Simulation summary

r²SCAN run on tetragonal CdSc2Te4 (I-4), -4.5% uniaxial strain along [001] finished: unit-cell parameter a = 6.522 Å, unit-cell parameter c = 12.19 Å, crystallographic density Dx = 4.564 g/cm^3, average distance from each atom to its closest neighbor = 2.804 Å, minimum distance from Cd to its nearest neighbors = 2.855 Å, maximum first-shell Cd–neighbour separation r_max = 2.855 Å
PBE run on hexagonal TaPbS2 (P63/mmc), -2.4% biaxial strain in the (0001) plane finished: unit-cell parameter a = 3.291 Å, unit-cell parameter c = 18.13 Å, crystallographic density Dx = 8.833 g/cm^3, average distance from each atom to its closest neighbor = 2.591 Å, minimum distance from S to its nearest neighbors = 2.470 Å, maximum first-shell S–neighbour separation r_max = 2.470 Å [experiment: unstrained TaPbS2 (hexagonal, P63/mmc): a = 3.3 Å]
PBEsol run on Ta5TiC6 (C2/m), -2.4% biaxial strain in the (001) plane finished: unit-cell parameter a = 13.29 Å, b lattice parameter = 3.054 Å, unit-cell parameter c = 6.341 Å, crystallographic density Dx = 13.54 g/cm^3, average distance from each atom to its closest neighbor = 2.147 Å, minimum distance from Ti to its nearest neighbors = 2.141 Å
PBE run on orthorhombic dinickel germanide, -0.75% biaxial strain in the (010) plane finished: unit-cell parameter a = 5.120 Å, b lattice parameter = 3.869 Å, unit-cell parameter c = 7.219 Å, crystallographic density Dx = 8.825 g/cm^3, average distance from each atom to its closest neighbor = 2.394 Å, minimum distance from Ni to its nearest neighbors = 2.375 Å
LDA run on hexagonal Li2SeO (P63mc) finished: unit-cell parameter a = 3.618 Å, unit-cell parameter c = 8.797 Å, crystallographic density Dx = 3.625 g/cm^3, average distance from each atom to its closest neighbor = 2.101 Å
PBEsol run on tetragonal ScBiO2Te (I4mm), -2% biaxial strain in the (110) plane finished: unit-cell parameter a = 3.799 Å, unit-cell parameter c = 12.01 Å, crystallographic density Dx = 7.928 g/cm^3, average distance from each atom to its closest neighbor = 2.371 Å, minimum distance from Bi to its nearest neighbors = 2.305 Å, maximum first-shell Bi–neighbour separation r_max = 2.305 Å
LDA run on trigonal LaYO3 (lanthanum yttriate) (P-3m1), +0.8% biaxial strain in the (0001) plane finished: unit-cell parameter a = 3.782 Å, unit-cell parameter c = 11.55 Å, crystallographic density Dx = 6.404 g/cm^3, average distance from each atom to its closest neighbor = 2.315 Å, minimum distance from La to its nearest neighbors = 2.293 Å, maximum first-shell La–neighbour separation r_max = 2.638 Å
PBE run on wurtzite ZnO (P63mc), -1.5% biaxial strain in the (11-20) plane finished: unit-cell parameter a = 3.264 Å, unit-cell parameter c = 5.226 Å, crystallographic density Dx = 5.520 g/cm^3, average distance from each atom to its closest neighbor = 1.995 Å, minimum distance from Zn to its nearest neighbors = 1.995 Å, maximum first-shell Zn–neighbour separation r_max = 2.002 Å [experiment: unstrained ZnO (wurtzite, P63mc): a = 3.24, c = 5.2 Å; unstrained ZnO (zincite, P63mc): density 5.68 g/cm³ (from specific gravity)]
PBE run on hexagonal ordered Sn0.5Si0.5O2 (P63), at 12 GPa finished: unit-cell parameter a = 4.890 Å, unit-cell parameter c = 9.182 Å, crystallographic density Dx = 3.682 g/cm^3, average distance from each atom to its closest neighbor = 1.651 Å, average distance from the Sn site to its 4 nearest neighbors = 1.917 Å
PBEsol run on monoclinic ordered Ba0.5Ca0.5HfO3 (Pm), +1.5% uniaxial strain along [010] finished: unit-cell parameter a = 4.145 Å, b lattice parameter = 5.906 Å, unit-cell parameter c = 5.792 Å, crystallographic density Dx = 7.383 g/cm^3, average distance from each atom to its closest neighbor = 2.149 Å, minimum distance from Ba to its nearest neighbors = 2.819 Å
PBE run on tetragonal KNbO2S (P4mm), +1.5% biaxial strain in the (001) plane finished: unit-cell parameter a = 3.906 Å, unit-cell parameter c = 6.282 Å, crystallographic density Dx = 3.397 g/cm^3, average distance from each atom to its closest neighbor = 2.218 Å, minimum distance from K to its nearest neighbors = 2.830 Å, maximum first-shell K–neighbour separation r_max = 3.159 Å
PBEsol run on CoAsO3 (R3c), +1% biaxial strain in the (0001) plane finished: unit-cell parameter a = 5.297 Å, unit-cell parameter c = 12.94 Å, crystallographic density Dx = 5.766 g/cm^3, average distance from each atom to its closest neighbor = 1.913 Å, minimum distance from O to its nearest neighbors = 1.907 Å, maximum first-shell O–neighbour separation r_max = 1.950 Å
PBE+D3(BJ) run on orthorhombic ordered W0.5Mo0.5SeTe (Imm2), +1% uniaxial strain along [001] finished: unit-cell parameter a = 3.384 Å, b lattice parameter = 26.70 Å, unit-cell parameter c = 5.901 Å, crystallographic density Dx = 8.632 g/cm^3, average distance from each atom to its closest neighbor = 2.597 Å, minimum distance from W to its nearest neighbors = 2.543 Å
rev-vdW-DF2 run on trigonal ScGe2SbTe5 (P3m1) finished: unit-cell parameter a = 4.215 Å, unit-cell parameter c = 17.06 Å, crystallographic density Dx = 6.009 g/cm^3, average distance from each atom to its closest neighbor = 2.932 Å, minimum distance from Sb to its nearest neighbors = 2.974 Å, maximum first-shell Sb–neighbour separation r_max = 3.259 Å
PBE run on monoclinic PtPdSi2 (Cc) finished: unit-cell parameter a = 7.101 Å, b lattice parameter = 12.15 Å, unit-cell parameter c = 5.640 Å, crystallographic density Dx = 9.769 g/cm^3, average distance from each atom to its closest neighbor = 2.449 Å, β angle of the conventional unit cell = 90.05 °
PBEsol run on rhombohedral Sr3V2O8 (strontium orthovanadate) (R-3m) finished: unit-cell parameter a = 5.582 Å, unit-cell parameter c = 20.05 Å, crystallographic density Dx = 4.537 g/cm^3, average distance from each atom to its closest neighbor = 1.883 Å, minimum distance from V to its nearest neighbors = 1.696 Å, maximum first-shell V–neighbour separation r_max = 1.716 Å [experiment: a = 5.62, c = 20.113 Å (powder, 295 K, X-ray diffraction)]
PBE+D3(BJ) run on hexagonal ordered W0.75Mo0.25S2 (P-6m2), +2.4% uniaxial strain along [0001] finished: unit-cell parameter a = 3.151 Å, unit-cell parameter c = 24.81 Å, crystallographic density Dx = 7.036 g/cm^3, average distance from each atom to its closest neighbor = 2.407 Å, minimum distance from W to its nearest neighbors = 2.409 Å, maximum first-shell W–neighbour separation r_max = 2.409 Å
PBEsol run on hexagonal YNi4B (P6/mmm) finished: unit-cell parameter a = 4.915 Å, unit-cell parameter c = 6.868 Å, crystallographic density Dx = 7.731 g/cm^3, average distance from each atom to its closest neighbor = 2.228 Å, minimum distance from Y to its nearest neighbors = 2.838 Å, maximum first-shell Y–neighbour separation r_max = 3.434 Å
PBEsol run on monoclinic Pd3Co3Si2Ge (Pm) finished: unit-cell parameter a = 5.963 Å, b lattice parameter = 3.596 Å, unit-cell parameter c = 5.989 Å, crystallographic density Dx = 9.046 g/cm^3, average distance from each atom to its closest neighbor = 2.303 Å, β angle of the conventional unit cell = 116.7 °
r²SCAN run on trigonal ordered AlAs0.5Sb0.5 (P3m1), -1% biaxial strain in the (0001) plane finished: unit-cell parameter a = 4.137 Å, unit-cell parameter c = 20.79 Å, crystallographic density Dx = 4.053 g/cm^3, average distance from each atom to its closest neighbor = 2.520 Å, minimum distance from Sb to its nearest neighbors = 2.596 Å, maximum first-shell Sb–neighbour separation r_max = 2.669 Å
PBE run on tetragonal V2CN (P4/mmm) finished: unit-cell parameter a = 2.925 Å, unit-cell parameter c = 4.140 Å, crystallographic density Dx = 5.996 g/cm^3, average distance from each atom to its closest neighbor = 2.068 Å
PBEsol run on rhombohedral InF3 (indium trifluoride) (R-3c), started as R-3c finished: unit-cell parameter a = 5.343 Å, unit-cell parameter c = 14.51 Å, crystallographic density Dx = 4.773 g/cm^3, average distance from each atom to its closest neighbor = 2.079 Å, minimum pair distance r_min around In sites = 2.079 Å [experiment: a = 5.419, c = 14.43 Å (VF3 type), density 4.39 g/cm³ (hexagonal, 298 K)]
PBEsol run on TaWSe4, sheet finished: unit-cell parameter a = 3.353 Å, b lattice parameter = 5.813 Å, average distance from each atom to its closest neighbor = 2.541 Å, geometric thickness (center to center of the outermost atoms) = 3.381 Å, minimum distance from W to its nearest neighbors = 2.533 Å, maximum first-shell W–neighbour separation r_max = 2.543 Å
PBEsol run on RhAl5 (Amm2) finished: unit-cell parameter a = 4.432 Å, b lattice parameter = 2.963 Å, unit-cell parameter c = 13.80 Å, crystallographic density Dx = 4.357 g/cm^3, average distance from each atom to its closest neighbor = 2.662 Å, minimum distance from Al to its nearest neighbors = 2.610 Å